First-principles data

Formula; Space group; System; Method; Remark; Result; experiment
double perovskite strontium yttrium niobate; -; -; HSE06; -; calculated lowest direct bandgap 4.92 eV; band gap 3.9 eV (powder, diffuse reflectance)
cubic BiMg2O4; No. 227; -; HSE06 with spin-orbit coupling where it matters, at 300 K; without spin-orbit coupling; m*_DOS,e (HSE06) 0.71 m_e; -
rhombohedral Sr4MoO6; No. 167; -; r2SCAN; -; "crystal elongation from the Wulff construction 1.245; flatness of the equilibrium crystal habit 1; Wulff-averaged surface energy 0.95 J/m²; nanoparticle formation energy (size 5 nm) -2.665 eV/atom"; -
orthorhombic TiFe48Sn15; No. 42; -; r2SCAN; -; mean atomic volume 14.1 Å³ per atom; -
cubic La3Ni3Sb4(211) surface; No. 220; spin polarization neglected; r2SCAN; -; γ_surf 0.93 J/m²; -
CaGeN; P4/nmm; -; HSE06; -; "mass per unit volume 4.43 g/cc; energy relative to competing phases 53 meV atom⁻¹"; -
orthorhombic Ta4MoS10; No. 63; -; r²SCAN+rVV10; -; mean atomic volume 19.2 Å³ per atom; -
tetragonal PbLaO(102) surface; No. 129; -; r2SCAN; -; γ_surf 0.68 J/m²; -
orthorhombic Pb3O2I2; No. 62; -; HSE06; -; "calculated lowest direct bandgap 3.10 eV; calculated fundamental gap including spin–orbit effects 2.61 eV"; -
PbZrO4; P21212; -; r2SCAN; -; formation energy -2.32 eV/atom; -
B1 magnesium monoxide; -; vacant O site; r²SCAN, against HSE06's band edges; -; "O vacancy donor level below the CBM 2.63 eV; trap depth of the deepest defect level, relative to the nearest band edge 2.63 eV"; -
tetragonal CrGeSbO6; No. 113; ion: Cu, by: interstitial, directions: 1; HSE06 (on a learned potential's structures, which DFT didn't relax again where its forces were small, with any size correction from that potential's own relaxations, and in HSE06's lattice); -; HSE06-calculated migration energy Em of Cu_i along the easiest route 1.676 eV; -
tetragonal MgCu8; No. 139; -; r2SCAN; -; mean atomic volume 12.1 Å³ per atom; -
cubic Ga15PN16; No. 229; -; r²SCANh; -; calculated E_gap 0.00 eV; -
tetragonal TaNb2W2; No. 139; -; r²SCAN+rVV10; -; mean atomic volume 16.9 Å³ per atom; -
hexagonal ZrIrSn(20-21) surface; No. 189; -; PBEsol; -; γ_surf 1.64 J/m²; -